First-principles data

Crystal, Symmetry, Case, Method, Theoretical band gap [eV], lab value
Cu₃N, Pm3̄m, with r2SCAN cell and atomic positions, PBE0, 1.47, "optical gap = 1.92 eV (anti-ReO3, UV-vis absorption)"
orthorhombic AsZn, -, -, vdW-DF3-opt2, 0.22, band gap = 0.9 eV (diffuse reflectance)
B₆Ba₂H₄O₁₃, P2₁, -, r2SCANh, 6.98, -
F₃Sc, Pm3̄m, -, HSEsol, 8.85, -
covellite CuS, -, -, r2SCAN0, 0.00, -
Sn2P2S6, Pc, -, r2SCAN meta-GGA, 2.38, -
zinc-blende BeSe, -, -, revPBE, 2.80, band gap = 4.2 eV
CuLaOS, P4/nmm, with r2SCAN cell and atomic positions, DD-RSH-CAM with spin-orbit coupling, 3.53, band gap = 3.1 eV